DFT results

Q: What does PBEsol give for CaO₈Sn₃Sr (Cm, monoclinic)?
A: The calculated bandgap is 2.5 eV.

In experiments on Ti0.5Si0.5O2 (alloy), the static permittivity is 23 (sol-gel film calcined at 600 C, 0.5 kHz to 13 MHz, approximate).
Task: estimate the PBEsol+U result for titanium orthosilicate (TiSiO₄) (I-4m2, tetragonal).
Answer: static dielectric constant ε0 14

Task: estimate the SevenNet-l3i5 (machine-learned potential) result for AsCu₃Se₂Te₂ (C2, monoclinic) (+1% [001] uniaxial strain).
Answer: energy relative to the unstrained structure 0.189 meV/atom and uniaxial stress (tension positive) 0.258 GPa

Task: estimate the HISS result for In5N2PAs2 (R3m) (+0.8% biaxial strain in the (0001) plane).
Answer: calculated bandgap 0.0 eV

Q: What does PBEsol give for MoO₁₂Y₆ (R-3, rhombohedral)?
A: The GH is 69.13 GPa, the Young's modulus (Voigt–Reuss–Hill average) is 180.3 GPa, the elastic constant C11 is 241.2 GPa, the elastic constant C12 is 123.3 GPa and the elastic constant C13 is 97.04 GPa.

Q: What does PET-OMat-S (machine-learned potential) give for Cu₂NiS₃SiTe (Cm, monoclinic)?
A: The GH is 26.58 GPa, the Young's modulus (Voigt–Reuss–Hill average) is 71.08 GPa, the Poisson's ratio νH in the Hill approximation is 0.337, the longitudinal sound speed in the polycrystalline material is 4.761 km s⁻¹, the vt (polycrystal) is 2.360 km s⁻¹ and the elastic Debye temperature θD is 295.3 K.

Q: What does r²SCAN give for HfO₄Sn (C2/c, monoclinic)?
A: The formation enthalpy is -2.8 eV/atom.

Q: What does LDA give for AgAl₂LiSe₄ (I-42m, tetragonal) (remark: doubtful: it includes the strain energy of another functional's geometry)?
A: The formation enthalpy is -0.8 eV/atom.

Task: estimate the PET-OMat-S (machine-learned potential) result for BeHg₃S₄ (P-43m, cubic) (remark: without LO-TO splitting).
Answer: maximum zone-center phonon frequency (no LO-TO splitting) 457 cm-1

Q: What does HSE06 give for ordered Zn₁.₅Hg₀.₅WO₄ (P1, triclinic) (+1.2% [001] uniaxial strain)?
A: The calculated bandgap is 2.0 eV.

Q: What does r²SCAN give for ordered In₀.₇₅Ga₀.₂₅As₀.₂₅Sb₀.₇₅ (Pm, monoclinic)?
A: The average nearest-neighbor distance at the 4-coordinate As site is 2.662 Å.

Q: What does PET-OMat-S (machine-learned potential) give for CaLaInSn (F-43m)?
A: The lowest optical phonon frequency at Γ (imaginary shown as negative) is 98.97 cm-1.

Q: What does LDA give for AgBr₄FeNa (P2/m, monoclinic)?
A: The electronic DOS in a window of about ±0.4 eV centered on the Fermi energy is 0.579 states/eV per atom, the electron spin polarization in an energy window around EF is -99.94 % and the max. atomic spin moment ms is 3.458 μ_B.

Q: What does HSE06+D3 give for Br₂ClSi (C2/m, monoclinic) (P = 1 GPa)?
A: The calculated direct gap Eg,dir is 5.459 eV.

Q: What does MACE-MPA-0 (machine-learned potential) give for MgLu3N (Pm-3m)?
A: The lowest optical phonon frequency at Γ (imaginary shown as negative) is 80.99 cm-1.

As measured, NaYO2 (C2/c) has a volume of 13.62 Å³/atom (diffraction).
Task: estimate the PBEsol result for NaYO2 (P63/mmc).
Answer: mean atomic volume 14 Å^3/atom

Task: estimate the r2SCAN+D3(BJ) result for SrLa2Se2F4 (I4/mmm) (on the lattice of SrLa2S2F4).
Answer: calculated direct gap Eg,dir 1.741 eV

Task: estimate the r²SCAN result for Cs2ThCl4I2 (C2/m) (remark: doubtful).
Answer: harmonic mean of the directional hole effective masses 4.851 m₀

Q: What does HSE06 give for MgCd3Hg2S6 (P3m1)?
A: The calculated direct gap Eg,dir is 1.344 eV.

Task: estimate the MACE-MPA-0 (machine-learned potential) result for CaYbCo4Ge4 (Cmmm).
Answer: GH 56.26 GPa, Young's modulus (Voigt–Reuss–Hill average) 143.4 GPa, maximum zone-centre phonon frequency ω_max of the modelled cell 274.2 cm-1, mixing energy relative to YbCo₂Ge₂ and CaCo₂Ge₂ in the I4/mmm structure -3.065 meV/atom, Poisson's ratio νH in the Hill approximation 0.275 and longitudinal sound speed in the polycrystalline material 4.895 km s⁻¹

Task: estimate the HSE06 result for GaMg₂N₄P (Pmn2₁, orthorhombic) (-1.6% equibiaxial strain in (001)).
Answer: calculated bandgap 4.3 eV

Q: What does HSE06 give for ordered Zr₀.₅Ti₀.₅Ir₃ (P4/mmm, tetragonal) (remark: doubtful: it includes the strain energy of another functional's geometry)?
A: The formation enthalpy is -0.9 eV/atom.

Q: What does PBEsol give for ordered Hf₀.₂₅Zr₀.₂₅Ti₀.₅Si (Pm, monoclinic)?
A: The mean atomic volume is 16 Å^3/atom.

Task: estimate the PBEsol result for Ge3S2BrCl (Cm).
Answer: ρ 3.933 g/cm3, mean nearest-neighbour distance 2.518 Å, a 12.56 Å, b-axis lattice constant 3.828 Å, c-axis lattice parameter 7.068 Å and β (conventional cell) 99.24 deg

Q: What does HISS give for Ba2PdPtTe2 (Pc)?
A: The calculated bandgap is 0.9 eV.

Task: estimate the WC result for ordered AlP₀.₇₅As₀.₂₅ (Amm2, orthorhombic) (-3% equibiaxial strain in (010)).
Answer: calculated direct gap Eg,dir 0.823 eV

Task: estimate the HISS result for Be4Te3Se (Amm2) (+1% biaxial strain in the (010) plane) (remark: without LO-TO splitting).
Answer: maximum zone-center phonon frequency (no LO-TO splitting) 535 cm-1

Task: estimate the DSH+SOC result for BeCdS₄Zn₂ (R3m, rhombohedral).
Answer: calculated bandgap 3.4 eV

Task: estimate the PBEsol+SOC result for Au₂GaMn (Fm-3m, cubic).
Answer: net magnetic moment μ 1.0 μB per atom

Q: What does r2SCAN+SOC give for NiCo3 (Pm-3m) (on the lattice of MoCo3)?
A: The net magnetic moment μ is 1.6 μB per atom.

Measurements on Cu3Sn (phase not stated) find a band gap of 0 eV (a metal, no gap).
Q: What does HSE06 give for Cu₃Sn (Immm, orthorhombic)?
A: The calculated bandgap is 0.0 eV.

Q: What does rSCAN give for SrLaAg2P2 (P-3m1)?
A: The electronic DOS in a window of about ±0.2 eV centered on the Fermi energy is 0.340 states/eV per atom.